DFT results

According to BLYP, tetragonal Bi2Co2TiZr in P-4m2 (remark: without LO-TO splitting) has a top optical phonon of 220 cm-1.
According to PBE, tetragonal La2O2Te in I4/mmm (-1% biaxial strain parallel to (001)) has a volume of 22.3 Å³/atom. Measurements on unstrained La2O2Te (I4/mmm) find a volume of 22.26 Å³/atom (diffraction).
According to PET-OMat-S (machine-learned potential), tetragonal AlFeLa2O6 in P4/mmm has a volume of 11.3 Å³/atom.
According to r2SCAN+D3(BJ), Ga2Sb2PAs3 in Cm has a calculated band gap of 0.00 eV.